Formula & Symmetry & observed & Functional & Remark & Top optical phonon [cm⁻¹] \\
\hline
AgFe$_{2}$Pd$_{6}$ & C2/m & - & DFT-PBEsol & without LO-TO splitting & 232 \\
Ag$_{5}$Au$_{7}$ & C2/m & - & PET-OMAD-S (machine-learned potential) & without LO-TO splitting & 162 \\
Co$_{3}$Fe$_{2}$Mn$_{2}$ & Imm2 & - & MACE-MPA-0 (machine-learned potential) & without LO-TO splitting & 202 \\
ordered WS$_{1.4}$Se$_{0.6}$ & Cm & WS1.4Se0.6 (hexagonal monolayer, P63/mmc): highest zone-centre phonon = 412.1 cm⁻¹ (monolayer, 300 K, micro-Raman) & PET-OMat-S+D3(BJ) (machine-learned potential) & without LO-TO splitting & 418 \\
Ba$_{2}$Li$_{2}$S$_{5}$Zr & C2/m & - & DFT-PBEsol & without LO-TO splitting & 458 \\
VCo3Ga2 & P4/mmm & - & DFT-PBEsol & without LO-TO splitting & 302 \\
In$_{4}$MgNi$_{2}$ & R$\bar{3}$m & - & MACE-MPA-0 (machine-learned potential) & without LO-TO splitting & 252 \\
CuMoNi & P$\bar{6}$m2 & - & EAM (force field) & without LO-TO splitting & 246 \\
LaNiBi & F-43m & - & DFT-PBEsol & without LO-TO splitting & 143 \\
AlGa$_{2}$P$_{2}$Sb & Cm & - & DFT-PBEsol & without LO-TO splitting & 424 \\
NiVO4 & C2/c & - & PET-OMat-S (machine-learned potential) & without LO-TO splitting & 844 \\
HfSiTi & P$\bar{6}$2m & - & PET-OMat-S (machine-learned potential) & without LO-TO splitting & 433 \\